First-principles data

At the DFT-PBE level, B31 nickel monosilicide (+3% biaxial strain in the (001) plane) shows a maximum first-shell bond length around silicon of 2.751 Å and a (001) out-of-plane strain of -2.786 %. According to DFT-PBE, stannite-type CdCu2SiTe4 (+2.4% uniaxial strain along [110], other dimensions held) has a calculated band gap of 0.3 eV. According to PBE0@PBE, paraelectric LN has a calculated lowest direct bandgap of 5.193 eV. Experiment gives LiNbO3 (R3c) a smallest direct gap of 3.9 eV (single crystal, 298 K, direct transition). According to PBE+U, delafossite copper(I) aluminate (space group R-3m, No. 166) has a volume per atom of 10 Å^3/atom. Experimentally, it has a volume of 10.04 Å³/atom (diffraction). At the DFT-PBE level, SiO2 (space group I41/amd) (-2.4% uniaxial strain along [100], other dimensions held) shows a lowest optical-branch frequency at the BZ center (negative for an imaginary mode) of 334.1 cm⁻¹. At the rev-vdW-DF2 level, rhombohedral dimolybdenum nitride (space group R-3m, No. 166) shows a calculated band gap of 0.0 eV. In experiments on Mo2N (phase not stated), the band gap is 0 eV (a metal, no gap). According to DFT-PBEsol, hexagonal TiSiC2 (space group P6_3mc, No. 186) (remark: doubtful) has a static εr of 20. At the DFT-PBEsol level, orthorhombic Sn2CuCo5 (space group Pmm2, No. 25) shows an E_form of 0.1 eV atom⁻¹. According to DFT (LDA), cubic Ga4CdMgO8 (space group F-43m, No. 216) (+1% biaxial strain in the (001) plane) has an E(ε) − E(0) of 1.163 meV atom⁻¹ and an average in-plane stress (tensile positive) of 1.701 GPa. At the DFT-PBEsol level, PdTiGe (space group P4/nmm) shows a density of electronic states g(E) within roughly 0.2 eV on either side of the Fermi level of 0.842 states/eV per atom. According to DFT-PBEsol, orthorhombic Sn2Pd3Ni3 (space group Pmm2, No. 25) has an a-axis lattice constant of 4.415 Å, a unit-cell edge length b of 5.560 Å, a c lattice constant of 4.626 Å, a theoretical density of 10.72 g/cm3 and a mean nearest-neighbour distance of 2.626 Å. According to DFT-PBE, rutile stannic oxide (space group P4_2/mnm, No. 136) has an E_form of -1.6 eV atom⁻¹. Experimentally, it has a formation enthalpy of -577.63 kJ/mol (cassiterite, 298 K). At the DFT-PBEsol level, Ni2AgSn (space group Fm-3m) (+2.4% biaxial strain in the (110) plane) shows a calculated band gap of 0.0 eV. According to DFT-r2SCAN, In6SbAs2P3 (space group P31m) (+2% biaxial strain in the (0001) plane) (remark: without LO-TO splitting) has a highest-frequency Γ mode without LO–TO splitting of 299 cm⁻¹. At the DFT-PBE level, tetragonal SnCdO2 (space group P4/mmm, No. 123) shows an E_form of -0.9 eV atom⁻¹. At the DFT-PBE level, hexagonal ordered K0.5Li0.5Te (space group P6_3/mmc, No. 194) (at 2 GPa) shows a lowest optical-branch frequency at the BZ center (negative for an imaginary mode) of -40.08 cm⁻¹. According to DFT-PBE, rhombohedral MoTiLi2O6 (space group R3, No. 146) (-3% biaxial strain in the (11-20) plane) has a mh* (harmonic average over directions) of 2.038 mₑ, an E(ε) − E(0) of 13.35 meV atom⁻¹ and an average in-plane stress (tensile positive) of -7.127 GPa. According to SevenNet-l3i5 (machine-learned potential), hexagonal ScKSiO4 (space group P6_3, No. 173) has a volume per atom of 18 Å^3/atom. At the rSCAN level, hexagonal aluminum nitride (space group P6_3/mmc, No. 194) (started as P63/mmc) shows a volume per atom of 9 Å^3/atom. When AlN (P63mc) is measured, the volume is 10.43 Å³/atom (diffraction). At the HSE06@PBE level, orthorhombic ordered GeS0.5Se0.5 (space group Pmn2_1, No. 31) (-1% uniaxial strain along [100]) shows a calculated band gap of 1.3 eV. In experiments on unstrained GeS0.5Se0.5 (alloy, Pnma), the band gap is 1.38 eV (polarised absorption and photoreflectance). According to PBEsol+D3, tetragonal ordered CdS0.5Se0.5 (space group P-4m2, No. 115) (+1% uniaxial strain along [100]) has a lowest optical-branch frequency at the BZ center (negative for an imaginary mode) of 41.50 cm⁻¹. According to DFT-HSE06, a sheet of GaN has an EA of 2.6 eV. According to DFT-PBE, hcp zinc (space group P6_3/mmc, No. 194) has a volume per atom of 15 Å^3/atom. In experiments on it, the volume is 15.21 Å³/atom (diffraction). According to PET-OMat-S (machine-learned potential), rhombohedral cobalt monogermanide (space group R-3m, No. 166) (+1% biaxial strain in the (11-20) plane) has a volume per atom of 13 Å^3/atom. At the DFT-PBE level, trigonal Pb3SSe2 (space group P-3m1, No. 164) (remark: without LO-TO splitting) shows a highest-frequency Γ mode without LO–TO splitting of 194 cm⁻¹. At the revPBE level, tetragonal InPdSi (space group I4mm, No. 107) (on the lattice of AuInSi) shows a calculated band gap of 0.0 eV. At the DFT-r2SCAN level, monoclinic yttrium(III) oxide (space group P2_1/m, No. 11) (+1.5% biaxial strain in the (010) plane) shows an a-axis lattice constant of 9.238 Å, a unit-cell edge length b of 3.358 Å, a c lattice constant of 9.422 Å, a theoretical density of 5.351 g/cm3, a mean nearest-neighbour distance of 2.265 Å and a shortest O nearest-neighbour distance of 2.215 Å. As measured, unstrained Y2O3 (cubic, Mn2O3 type, Ia-3) has a density of 5.01 g/cm³ (X-ray cell dimensions). According to DFT-PBEsol, Ta3VO10 (space group Amm2) (+3% shear strain between [001] and [100]) has a lowest optical-branch frequency at the BZ center (negative for an imaginary mode) of -94.13 cm⁻¹, an average electronic part of the relative permittivity of 4.670 and an orientationally averaged refractive index in the long-wavelength limit of 2.161. According to r2SCAN+D3(BJ), Pt4SSe4Te3 (space group Cm) (+3.6% biaxial strain in the (001) plane) has a density of electronic states g(E) within roughly 0.4 eV on either side of the Fermi level of 0.237 states/eV per atom, an E(ε) − E(0) of 18.50 meV atom⁻¹ and an average in-plane stress (tensile positive) of 3.509 GPa. According to DFT-PBE, a two-dimensional crystal of Bi2MnTe4 has an EA of 3.9 eV. At the PBE+D3(BJ) level, GaTaAs2Br2 (space group Pm) (remark: doubtful) shows a conduction-band effective mass of 0.89 mₑ. At the DFT-PBEsol level, double perovskite FeCrBi2O6 (remark: not the ground state) shows a total magnetic moment per atom of 0.7 μB per atom.